First-principles data

PBEsol run on CuZnHgBS₄ in I4̄, on the lattice of CuZnHgBSe4 (remark: doubtful: the gap is so narrow that the bands may be inverted) finished: hole eff. mass (directional harmonic avg.) = 0.222 m₀
PBEsol run on VMoNi₁₂In₂ in I4/mmm finished: formation enthalpy = -0.2 eV/atom
r2SCAN run on FeCoMn₂ in Pmmm, on the lattice of FeCoPt2 finished: magnetic moment per atom = 3.0 μB per atom
PBEsol run on VCoSi in R3̄m finished: formation enthalpy = -0.2 eV/atom
r2SCAN run on Na₂HgMnCl₆ in R3, spins ferromagnetic finished: lattice constant a = 6.787 Å, cell length c = 17.95 Å, calculated density = 3.577 g/cc, mean nearest-neighbor separation = 2.586 Å
MACE-MPA-0 (machine-learned potential) run on Pb₇SnS₆Se₂ in P2/m, +3% biaxial strain in the (100) plane finished: strain energy E_s = 12.45 meV atom⁻¹, average in-plane stress (tensile positive) = 2.331 GPa
r2SCAN run on TaNbN in Cm, +1.5% biaxial strain in the (001) plane, other dimensions held finished: average DOS within approximately ±0.2 eV of the Fermi level = 0.350 states/eV per atom, average in-plane stress (tensile positive) = 9.088 GPa
MACE-MPA-0 (machine-learned potential) run on KGeO in I4/mmm finished: V/N = 23 Å^3/atom
MACE-MPA-0 (machine-learned potential) run on Pb₅SnZnSe₇ in R3m finished: lowest zone-centre optic mode frequency (negative when imaginary) = -30.90 cm-1
PBEsol run on L12 FePd₃ in Pm3̄m, -1.6% uniaxial strain along [110] finished: V/N = 14 Å^3/atom
PBEsol+SOC run on TiAg in Fd-3m finished: average DOS within approximately ±0.4 eV of the Fermi level = 1.384 states/eV per atom, highest spin magnetic moment among all atomic sites = 0.918 μ_B, largest single-atom μ_orb (magnitude) = 0.018 μ_B
PBEsol run on Fe₄IrCuGe₂ in P4̄m2 finished: V/N = 12 Å^3/atom
r2SCAN+D3(BJ) run on LiTlO in Pmmn finished: calculated VBM–CBM gap = 0.9 eV
SCAN run on Cu₂ZnGeS₄ in Ama2, -3% biaxial strain in the (001) plane (remark: doubtful: the result may owe much to the strain of another method's geometry) finished: calculated lowest direct band-gap energy E_dir = 0.551 eV; vs observed: unstrained Cu2ZnGeS4 (Pmn21): smallest direct gap = 2.38 eV (300 K, electrolyte electroreflectance)
r2SCAN run on W₂Au₁₀Zn₃Pd in Amm2 finished: longest Au bond length in the first coordination shell = 3.035 Å
PBEsol+SOC run on MnRh2Al in P4/mmm finished: magnetic moment per atom = 1.0 μB per atom
PBEsol run on CoCu₂Ni₂ in I4mm finished: magnetic moment per atom = 0.5 μB per atom
r2SCAN run on Li₈ZrSnO₈ in Amm2 finished: CBM effective mass = 0.72 m₀
PBEsol run on Cu₃AuS₂ in R32 finished: hole eff. mass (directional harmonic avg.) = 1.200 m₀
r2SCAN-L run on TiNi₂Pd₂Cu₃ in P4mm finished: calculated VBM–CBM gap = 0.0 eV
PET-OMat-S+D3(BJ) (machine-learned potential) run on C₂H₆I₅SeTa in Cmc2₁ (remark: without LO-TO splitting) finished: ω_max(Γ) = 3095 cm-1
rev-vdW-DF2 run on Pb2HgS2Br2 in C2/m, on the lattice of Pb2HgS2I2 finished: mean nearest-neighbor separation = 2.724 Å, average of the 6 shortest interatomic distances from the Br site = 3.483 Å
PBEsol+D3(BJ) run on NaGaCl₃Br in P1 finished: calculated VBM–CBM gap = 3.9 eV
PET-MAD-S 1.6 (machine-learned potential) run on ScRu₂Sb₂ in I4/mmm (remark: without LO-TO splitting) finished: ω_max(Γ) = 270 cm-1